Task: estimate the HSE06@PBE result for an atomically thin sheet of Cd3ICl5.
Answer: calculated smallest direct gap 4.718 eV

Experimentally, YNbO4 (C2/c) has an optical gap of 4.4 eV (at an unstated temperature, from Tauc plots of transmittance, on a single crystal).
Task: estimate the mBJ result for YNbO4 (P-4m2) (at 16 gigapascals).
Answer: calculated smallest direct gap 3.074 eV

Task: estimate the PBE result for a sheet of Bi2Te2Se (+0.8% biaxial strain in its plane).
Answer: calculated smallest direct gap 1.196 eV

Q: What does HSE06@PBE give for SnSi7 (Amm2)?
A: The calculated smallest direct gap is 0.840 eV.

Q: What does PBEsol give for a sheet of TlGaS2?
A: The calculated smallest direct gap is 1.240 eV.

In experiments on unstrained MgF2 (P42/mnm), the optical gap is 11.8 eV (single crystal, approximate one-photon absorption edge).
Q: What does HSE06@PBE give for rutile MgF2 (P4_2/mnm) (+1.5% (001) biaxial strain)?
A: The calculated smallest direct gap is 8.995 eV.

Experimentally, ZrO2 (monoclinic, P21/c) at ambient pressure has a smallest direct gap of 5.3 eV (electron energy loss spectroscopy).
Task: estimate the GW (G₀W₀@PBEsol) result for polar orthorhombic ZrO2 (at 7.5 gigapascals).
Answer: calculated smallest direct gap 5.630 eV

Task: estimate the HSE06@PBE result for Al5InSb6 (P31m) (+2% (0001) biaxial strain).
Answer: calculated smallest direct gap 1.167 eV